HSE06+D3(BJ) run on alpha-potassium hydrogen fluoride [I4/mcm], -0.75% [110] uniaxial strain finished: calculated bandgap energy = 9.37 eV
GW (G₀W₀@PBE) run on rock-salt NaCl [Fm3̄m], cell parameters taken from AgCl finished: calculated bandgap energy = 8.27 eV [experiment: unstrained NaCl (Fm-3m): band gap 9.0 eV]
DFT (PBEsol) run on tetragonal Ta₅Nb₂Ru₇ [P4/mmm], +4.5% biaxial strain parallel to (001), zero out-of-plane strain finished: calculated bandgap energy = 0.00 eV
SCAN run on monoclinic SnMoS₄ [P2/m] finished: calculated bandgap energy = 0.00 eV